Crystal, Symmetry, Case, Functional, Remark, Result, observed
Ca6GeO8, "Fm-3m, cubic", -, r2SCAN+D3(BJ)-ATM, -, mean clamped-ion dielectric constant 3.374; static refractive index n(0) averaged over directions 1.837; birefringence Δn (n_e − n_o) 0.000, -
BaInSiH, "P3m1, trigonal", -, PBEsol, doubtful, mean clamped-ion dielectric constant 17.43; static refractive index n(0) averaged over directions 4.175, -
Na4BaAs2, R-3m, -, PBEsol, doubtful, mean clamped-ion dielectric constant 9.710; static refractive index n(0) averaged over directions 3.116, -
Na2BaSrAs2, "P-4m2, tetragonal", -, PBEsol, doubtful, mean clamped-ion dielectric constant 6.797; static refractive index n(0) averaged over directions 2.607, -
Ruddlesden–Popper Sr3Ti2O7, "I4/mmm, tetragonal", "biaxially strained by +1.6% in the (001) plane, cell otherwise fixed", AK13, -, mean clamped-ion dielectric constant 4.852; static refractive index n(0) averaged over directions 2.203; birefringence Δn (n_e − n_o) -0.046, "unstrained Sr3Ti2O7 (I4/mmm): electronic permittivity = 4.7 (powder, infrared reflectivity fit)"
Al3PAs2, "P6_3mc, hexagonal", -, AK13, -, mean clamped-ion dielectric constant 7.024; static refractive index n(0) averaged over directions 2.650, -
RbNa2LaI6, "R3, rhombohedral", -, r2SCAN+D3(BJ), -, mean clamped-ion dielectric constant 3.206; static refractive index n(0) averaged over directions 1.791; birefringence Δn (n_e − n_o) -0.002, -
Na3H2F, "I4/mmm, tetragonal", -, PBEsol, -, mean clamped-ion dielectric constant 2.679; static refractive index n(0) averaged over directions 1.637; birefringence Δn (n_e − n_o) -0.035, -
GaAsSiS, "P3m1, trigonal", -, HLE16, -, mean clamped-ion dielectric constant 6.649; static refractive index n(0) averaged over directions 2.579, -
Cd3ZnS4, "P-43m, cubic", -, r2SCAN, -, mean clamped-ion dielectric constant 5.511; static refractive index n(0) averaged over directions 2.348; birefringence Δn (n_e − n_o) 0.000, -
NaCdPO4, I-4, -1.5% biaxial strain in the (100) plane, HLE16, -, mean clamped-ion dielectric constant 2.164; static refractive index n(0) averaged over directions 1.471, -
CaBi2ZrO6, R3, at 6 GPa, AM05, -, mean clamped-ion dielectric constant 5.797; static refractive index n(0) averaged over directions 2.408; birefringence Δn (n_e − n_o) -0.092, -
MgCd2STe2, I-4m2, -, PBEsol, doubtful, mean clamped-ion dielectric constant 6.950; static refractive index n(0) averaged over directions 2.636, -
PtSnSeS2, "C2/m, monoclinic", -, AK13, -, mean clamped-ion dielectric constant 6.456; static refractive index n(0) averaged over directions 2.541, -
Al5C3N, "P6_3mc, hexagonal", under uniaxial strain of +1% in the [11-20] direction, r2SCAN+D3(BJ)-ATM, -, mean clamped-ion dielectric constant 6.498; static refractive index n(0) averaged over directions 2.549, -
BaGaAlS4, "P4/nbm, tetragonal", -, r2SCAN+D4, -, mean clamped-ion dielectric constant 4.372; static refractive index n(0) averaged over directions 2.091; birefringence Δn (n_e − n_o) 0.131, -
LiNbPtZn, "F-43m, cubic", -, PBEsol, doubtful, mean clamped-ion dielectric constant 27.25; static refractive index n(0) averaged over directions 5.220, -
Cu2InGaSe4, "I-4, tetragonal", -, r2SCAN, -, mean clamped-ion dielectric constant 6.843; static refractive index n(0) averaged over directions 2.616, -
Cs2CaH2F2, "I4/mmm, tetragonal", -, LDA, -, mean clamped-ion dielectric constant 2.901; static refractive index n(0) averaged over directions 1.703; birefringence Δn (n_e − n_o) -0.011, -
Al5P2As3, "I-4m2, tetragonal", -, r2SCAN+D3(BJ)-ATM, -, mean clamped-ion dielectric constant 7.845; static refractive index n(0) averaged over directions 2.801, -
BeZn2SeTe2, "P3m1, trigonal", -, PBEsol, doubtful, mean clamped-ion dielectric constant 8.188; static refractive index n(0) averaged over directions 2.861, -
ZnZrF6, "R-3, rhombohedral", under uniaxial strain of -1.6% in the [0001] direction, PBEsol, -, mean clamped-ion dielectric constant 2.234; static refractive index n(0) averaged over directions 1.495; birefringence Δn (n_e − n_o) -0.007, -
chalcopyrite CuAlSe2, "I-42d, tetragonal", "biaxially strained by +2% in the (100) plane, cell otherwise fixed", r2SCAN, doubtful, mean clamped-ion dielectric constant 7.005; static refractive index n(0) averaged over directions 2.647, "unstrained CuAlSe2 (chalcopyrite, I-42d): electronic permittivity = 6.3 (from refractive index squared), refractive index = 2.6"
wurtz-stannite Cu2CdSiS4, -, P = 10 GPa, r2SCAN+D3(BJ)-ATM, -, mean clamped-ion dielectric constant 6.875; static refractive index n(0) averaged over directions 2.622, -
Mg3NbSbO8, "R3m, rhombohedral", -, PBEsol, -, mean clamped-ion dielectric constant 3.703; static refractive index n(0) averaged over directions 1.924, -
Sr4AsBiO, "I4mm, tetragonal", -, PBEsol, doubtful, mean clamped-ion dielectric constant 8.924; mean κ_lat (T = 300 K) 1.672 W/mK; in-plane (⊥ c) lattice thermal conductivity at 300 K 1.803 W/mK; c-axis κ_lat at 300 K 1.410 W/mK; average lattice thermal conductivity of the isotopically pure crystal at 300 K 1.675 W/mK; static refractive index n(0) averaged over directions 2.987, -
MgZn5S2Se4, "Cm, monoclinic", -, PBEsol, -, mean clamped-ion dielectric constant 6.434; static refractive index n(0) averaged over directions 2.537, -
Mg2HgZn3Te6, "P3m1, trigonal", -, PBEsol, doubtful, mean clamped-ion dielectric constant 8.652; mean κ_lat (T = 300 K) 2.644 W/mK; in-plane (⊥ c) lattice thermal conductivity at 300 K 3.274 W/mK; c-axis κ_lat at 300 K 1.383 W/mK; average lattice thermal conductivity of the isotopically pure crystal at 300 K 2.699 W/mK; static refractive index n(0) averaged over directions 2.942, -
Ba2SrCaSe4, "Cmmm, orthorhombic", -, LDA, -, mean clamped-ion dielectric constant 5.745; static refractive index n(0) averaged over directions 2.397, -
Ruddlesden-Popper Ba2ZrO4, I4/mmm, "-4.5% biaxial strain in the (001) plane, other dimensions held", EV93, -, mean clamped-ion dielectric constant 4.436; static refractive index n(0) averaged over directions 2.106; birefringence Δn (n_e − n_o) 0.015, -
RbK4F5, "C2/m, monoclinic", -, r2SCAN, -, mean clamped-ion dielectric constant 1.960; static refractive index n(0) averaged over directions 1.400, -
Li2YSbTe3Se, "Pm, monoclinic", -, PBEsol, -, mean clamped-ion dielectric constant 12.30; static refractive index n(0) averaged over directions 3.507, -